Simulation summary

When TiSiC2 (R3m) (at 4.5 GPa) is calculated with r²SCAN, the mean atomic volume is 11.5 Å³ per atom. We ran vdW-DF3-opt1 on Si9C (R3m) and found that its formation energy per atom is 0.18 eV per atom. When HgO2 (Pa-3) (at 15 GPa) is calculated with PBEsol (remark: without LO-TO splitting), the top zone-centre optical mode is 846 cm^-1. When Ga3AlNAs3 (Cm) is calculated with GFN1-xTB (tight binding) (remark: without LO-TO splitting), the top zone-centre optical mode is 441 cm^-1. When CsRbCd2P2 (P4mm) is calculated with PBEsol (remark: doubtful), the static dielectric constant is 16.6. We ran vdW-DF2 on Cu3PtGa4 (P4/mmm) (on the lattice of Ir3PtGa4) and found that its average DOS within approximately ±0.2 eV of the Fermi level is 0.412 states/eV per atom. We ran PBEsol on PdCu6Ge (P-6m2) and found that its lowest Γ-point phonon frequency excluding acoustic modes (imaginary reported as negative) is 96.39 cm^-1, its basal-plane ρe-ph at room temperature is 9.149 uOhm cm, its c-axis electron-phonon resistivity at room temperature is 6.536 uOhm cm, its total EPC strength λ is 0.209 and its electron mean free path (EMFP) at room temperature is 15.76 nm. When SrAl2C2 (P-3m1) (-1% biaxial strain in the (0001) plane) is calculated with PBEsol, the mean atomic volume is 13.7 Å³ per atom. When gallium orthoniobate (Pnc2) is calculated with RPA@r2SCAN, the formation energy per atom is -2.49 eV per atom. When Cs2LiTlCl6 (Fm-3m) is calculated with r2SCAN+D4 (remark: without LO-TO splitting), the top zone-centre optical mode is 268 cm^-1. We ran r²SCAN on defect chalcopyrite cadmium indium telluride (I-4) (at 4 GPa) and found that its mean atomic volume is 32.4 Å³ per atom. Experimentally, CdIn2Te4 (I-4) at ambient pressure has a volume of 34.10 Å³/atom (diffraction). We ran PBEsol on Nb2AuC (P6_3/mmc) and found that its electron-phonon resistivity at 300 K is 16.5 uOhm cm. When Y4AsN3 (Pm-3m) is calculated with vdW-DF2, the formation energy per atom is -1.40 eV per atom. When Na2PdH6 (Fm-3m) (+3% uniaxial strain along [001], other dimensions held) is calculated with HSE06, the calculated Eg^dir is 4.642 eV. We ran r²SCAN on sodium iodate (Pmn2_1) and found that its formation energy per atom is -0.99 eV per atom. When NaIO3 (Pnma) is measured, the formation enthalpy is -481.8 kJ/mol (298.15 K, National Bureau of Standards evaluation of thermochemical measurements). When Sc4TiO8 (C2/m) (+0.75% biaxial strain in the (010) plane) is calculated with r²SCAN (remark: without LO-TO splitting), the top zone-centre optical mode is 708 cm^-1. When CaBaSe2 (R-3m) is calculated with MGGAC, the calculated Eg^dir is 3.238 eV. When V2Pd (P4/nmm) is calculated with HSE06, the mean atomic volume is 13.7 Å³ per atom. When Pb4CdTe5 (I4/m) is calculated with r²SCAN, the mean atomic volume is 33.5 Å³ per atom. We ran r²SCAN on CrFe2ScN (P4/mmm) (on the lattice of MoFe2ScN) and found that its average DOS within approximately ±0.4 eV of the Fermi level is 0.621 states/eV per atom, its spin polarisation near the Fermi level is -11.12 %, its highest phonon frequency at q = 0 for the cell used in the calculation is 518.3 cm^-1 and its largest local magnetic moment (spin contribution) is 2.492 Bohr magnetons. When chalcopyrite Ga2AsSb is calculated with LDA, the calculated VBM–CBM gap is 0.21 eV. Experiment gives GaAs0.5Sb0.5 (alloy, F-43m) a band gap of 0.81 eV. We ran r2SCAN+rVV10 on HfPt2Se5Te (Cm) and found that its effective mass of electrons is 0.79 mₑ. When ScInN2 (Pmmn) (-3% uniaxial strain along [001]) is calculated with DD-r2SCANH, the calculated VBM–CBM gap is 2.95 eV. We ran optPBE-vdW on Ga2Al2AsP3 (P3m1) and found that its formation energy per atom is -0.54 eV per atom.